Simulation summary

- (PHICl)(PHI2) (P1): optB86b-vdW cell volume per atom 26 Å3/atom
- sodium cobalt fluoride (Na₂CoF₆) (P3̄1m): r2SCAN+U cell volume per atom 12 Å3/atom
- Fe₂O₃ (ferric oxide) (Cmc2₁): r2SCAN+U+rVV10 cell volume per atom 16 Å3/atom [expt.: Fe2O3 (R-3c): volume 10.04 Å³/atom (diffraction)]
- Mn3Ni2Cu4Al3 (P-3m1): r2SCAN cell volume per atom 13 Å3/atom
- hafnium manganese gallium germanide (HfMn₆GaGe₅) (P6mm): r2SCAN cell volume per atom 14 Å3/atom
- Gd2Mg8Bi7 (R-3m): PBE cell volume per atom 30 Å3/atom
- MgMn2As2 (P42/nmc): r2SCAN cell volume per atom 22 Å3/atom
- tantalum vanadium boride (Ta₂V₃B₁₀) (P6/mmm): PBE cell volume per atom 8 Å3/atom
- Ni₃B (trinickel boride) (Pnma): PBE cell volume per atom 9 Å3/atom [expt.: volume 9.48 Å³/atom (293 K, diffraction)]
- Co-Ni-Al compound Co₂NiAl (F4̄3m): r2SCAN cell volume per atom 11 Å3/atom
- Ti9Sn2B2S6 (P-6m2): PBE cell volume per atom 15 Å3/atom
- Li₂SiO₃ (lithium metasilicate) (Cmc2₁): PBE cell volume per atom 10 Å3/atom [expt.: volume 9.84 Å³/atom (diffraction)]
- Rb2CuF4 (Cmce): PBE cell volume per atom 18 Å3/atom
- lithium barium indium phosphide (LiBaInP₂) (P3m1): PBE cell volume per atom 25 Å3/atom
- LaHfN3 (Pmmn): HSE06 cell volume per atom 14 Å3/atom
- bromosodalite (Na₄Al₃Si₃O₁₂Br): r2SCAN cell volume per atom 15 Å3/atom [expt.: volume 15.48 Å³/atom (293 K, diffraction)]